Compound  Space group  System  Functional  Cell volume per atom [Å³ per atom]  experiment
KGaSTe  R3m, No. 160  -  PET-MAD-S 1.6+D3(BJ) (machine-learned potential)  33.7  -
stannite-type Cu2CdSnTe4  -  -  DFT (PBEsol)  29.3  -
In2GaSb3  I-4m2  -  DFT-LDA  31.7  -
alpha-MnTe  P6_3/mmc, No. 194  -  DFT-LDA  21.5  volume 24.89 Å³/atom (diffraction)
Li2Fe3BiO8  R-3m, No. 166  -  PBE+U  11.8  -
ordered Cd0.5Hg0.5Te  P3m1, No. 156  -1% (0001) biaxial strain  TPSS  36.0  -
ordered Bi2Se0.75S0.25  P3m1, No. 156  +1.6% uniaxial strain parallel to [0001]  DFT (PBE)  31.6  -
SbBiSeTe2  R3m, No. 160  -  PBE+D3(BJ)  30.7  -
SnCd4SeTe4  R3m, No. 160  -  PET-OMAD-S (machine-learned potential)  26.7  -
CoNiIn  P3m1, No. 156  -  PET-OMat-S (machine-learned potential)  13.9  -
CaGa2P2  P63/mmc  +1.6% biaxial strain in the (0001) plane  DFT (PBE)  22.0  -
CuAgCl2  P-4m2, No. 115  -  MACE-MPA-0 (machine-learned potential)  23.8  -